{"compound": "Mg₅O(OH)₈", "space_group": "P3̄m1, #164", "method": "r2SCAN+rVV10", "volume [Å³ per atom]": 8}
{"compound": "beta-lead(II) oxide", "method": "vdW-DF-cx", "volume [Å³ per atom]": 19, "measured": "volume 19.08 Å³/atom (diffraction)"}
{"compound": "AgZn2InTe4", "space_group": "I-4", "method": "r2SCAN+rVV10", "volume [Å³ per atom]": 31}
{"compound": "Sc₁₀Ga₃Sb₃", "space_group": "P6̄2m, #189", "method": "r2SCAN+rVV10", "volume [Å³ per atom]": 22}
{"compound": "K2CoCr4O14·2H2O", "space_group": "P-1", "method": "r2SCAN+rVV10", "volume [Å³ per atom]": 13}
{"compound": "BaZn(BO₃)F", "space_group": "P6̄, #174", "method": "r2SCAN+rVV10", "volume [Å³ per atom]": 13, "measured": "volume 13.59 Å³/atom (diffraction)"}
{"compound": "Ca₇SiN₆", "space_group": "Pbcn, #60", "method": "DFT-r2SCAN", "volume [Å³ per atom]": 15}
{"compound": "Li₂ZrI₆", "space_group": "R3̄, #148", "method": "HSE06+D3", "volume [Å³ per atom]": 31}
{"compound": "Ba₃In₄O₉", "space_group": "R32, #155", "method": "DFT-r2SCAN", "volume [Å³ per atom]": 15}
{"compound": "HfZr3", "space_group": "P63/mmc", "method": "DFT-r2SCAN", "volume [Å³ per atom]": 23}
{"compound": "La₃Ag₅Zn₆", "space_group": "Immm, #71", "method": "DFT-r2SCAN", "volume [Å³ per atom]": 21}
{"compound": "NbH", "space_group": "Cmme", "method": "DFT-r2SCAN", "volume [Å³ per atom]": 10}